We ran RPBE on Ta2S5 [Pbam] (remark: doubtful: it includes the strain energy of another functional's geometry) and found that its formation energy is -0.63 eV per atom.
In the lab, Cs2PbSnI6 (alloy, Pnma) shows a band gap of 1.35 eV (film, optical absorption onset). We ran PBEsol+D3(BJ) on Cs2PbSnI6 [P4/mmm] and found that its theoretical smallest direct gap is 0.806 eV.